Calculated properties

In experiments on Sc3RuC4 (Immm), the volume is 11.51 Å³/atom (293 K, diffraction). We ran r2SCAN on Sc3RuC4 (space group Immm) and found that its V/N is 12 Å3/atom.
We ran HSE06 on the (10-14) rhombohedral PtMn2Ba3O9 surface (space group R-3m, No. 166) (outermost layer half a plane of Mn2O2, subsurface 2 O, from the bulk band edges) and found that its valence band maximum below the vacuum level is 6.6 eV.
We ran r²SCAN with HSE06 band edges on the Mg(La) defect in tetragonal ZnLaPO (space group P4/nmm, No. 129) and found that its E(−/0) - E_VBM is 0.02 eV and its E_CBM - E(−/0) is 1.42 eV.
We ran r²SCAN with HSE06 band edges on the Se(As) defect in trigonal Mg5BaAs4 (space group P-3m1, No. 164) (site 2d at 1/3 2/3 0.85, in the growth that favours it most) and found that its E_form at the VBM (q = +1) is -0.83 eV and its E_form at the VBM (q = 0) is 0.54 eV.
When the (011) orthorhombic MoCa5N5 surface (space group Pbcm, No. 57) (outermost layer Ca, subsurface Ca, CaN, N, CaMo, N, N and Ca2N) is calculated with r2SCAN, the out-of-plane displacement of outer calcium atoms (positive away from the slab centre) is -0.08 Å.
When the (0001) trigonal InGeSe3 surface (space group P-31m, No. 162) (outermost layer 3 Se, subsurface Ge) is calculated with r²SCAN+rVV10, the cleavage energy Ecl is 17.6 meV Å⁻² and the directionally averaged tensile surface stress is 0.0 N/m.
We ran r²SCAN+rVV10 with HSE06 band edges on a vanadium atom occupying a Cd lattice site in rhombohedral ordered CdSe0.25S0.75 (space group R3m, No. 160) (site 3a at 0 0 0) and found that its unpaired-electron count n_unp at a net charge of +1 is 2 and its unpaired-electron count n_unp at a net charge of 0 is 3.
We ran r²SCAN with HSE06 band edges on the Fe(Hf) defect in monoclinic ordered Sr0.75Ca0.25HfO3 (space group Pm, No. 6) (site 2c at 0.49 0.25 0.97) and found that its unpaired-electron count n_unp at a net charge of +1 is 3, its unpaired-electron count n_unp at a net charge of 0 is 4, its unpaired-electron count n_unp at a net charge of -1 is 5 and its unpaired-electron count n_unp at a net charge of -2 is 4.
We ran r²SCAN+rVV10 on a (011)-oriented surface of orthorhombic AgC2N3 (silver(I) dicyanamide) (space group Pnma, No. 62) (outermost layer CN2, subsurface AgC) and found that its out-of-plane displacement of outer nitrogen atoms (positive away from the slab centre) is -0.10 Å and its out-of-plane displacement of outer carbon atoms (positive away from the slab centre) is -0.07 Å.
When the Se(O) defect in cubic diindium trioxide is calculated with r²SCAN with HSE06 band edges (remark: further charges may be stable), the emission FWHM at room temperature for hole capture in charge state 0 is 0.48 eV.
We ran HSE06 on the H(i)-v(La) complex in hexagonal lanthanum sesquioxide (space group P-3m1, No. 164) (remark: the host may rearrange around v_La–H_i(0)) and found that its metastable E(−/0) - E_VBM is 1.98 eV and its metastable E_CBM - E(−/0) is 3.32 eV.
When the C(Si)-B(Si) complex in quartz (silicon(IV) oxide) (space group P3221, No. 154) is calculated with HSE06, the net magnetic moment of the defect with charge 0 is 1 μ_B and the net magnetic moment of the defect with charge -1 is 0 μ_B.